Computed values

crystal	space group	case	functional	atomic volume [Å3/atom]	measured
Sn2SiC	Cm	-	HSE06 hybrid DFT	21.3	-
spinel cadmium indium oxide	Fd-3m	(111) in-plane biaxial strain of -2.4%	MACE-MPA-0 (machine-learned potential)	14.1	unstrained CdIn2O4 (Fd-3m): volume = 13.75 Å³/atom (diffraction)
Sc5Nb2O12	C2/m	(100) in-plane biaxial strain of -1%	r2SCAN meta-GGA	11.4	-
Mg4YSc3Ir2	Amm2	-	AM05	21.1	-
K2Li3I5	C2/m	-	DFT (PBEsol)	33.3	-
Au3TlTiS4	P-43m	-	r2SCAN meta-GGA	24.9	-
ScBiSbInO6	R3	at 6 GPa	SevenNet-0 (machine-learned potential)	13.5	-
ZnHfAs2	R-3m	-	SevenNet-l3i5 (machine-learned potential)	19.5	-
VZn2Al	C2/m	-	r2SCAN meta-GGA	13.7	-
In3NP2	P3m1	-	HSE06 hybrid DFT	22.0	-
TiSn	P6/mmm	-	PET-OMat-S (machine-learned potential)	22.7	-
MgAuCuGa	F-43m	-	BLYP	17.0	-
fluorite-type platinum dialuminide	-	-	PET-MAD-S 1.6 (machine-learned potential)	17.2	volume = 17.20 Å³/atom (diffraction)
LiCd2InS4	I-42m	-	HISS	23.8	-
Hf4RuAl	I422	-	AM05	19.1	-
WRuNi2	P4/mmm	-	r2SCAN meta-GGA	12.5	-
Ga2AsSb	P3m1	at 6 GPa	WC	23.7	-
delafossite AgAlO2	R-3m	+0.8% biaxial strain in the (10-10) plane	HSE06 hybrid DFT	11.2	unstrained AgAlO2 (P63/mmc): volume = 11.09 Å³/atom (diffraction)
antiperovskite Ni3InN	-	-	DFT (PBEsol)	11.1	-
SrIn2I4	C2/m	-2.4% biaxial strain in the (010) plane	rev-vdW-DF2	40.9	-
Mg2CoO3	P-3m1	-	MACE-MPA-0 (machine-learned potential)	9.9	-
Zn3Te2Cl2	I213	-	DFT (PBEsol)	25.3	-
ZnHgS2	P3m1	-	r2SCAN meta-GGA	22.6	-
Zn5S3Te2	C2	[010] axis strained uniaxially by +3%	r2SCAN meta-GGA	23.0	-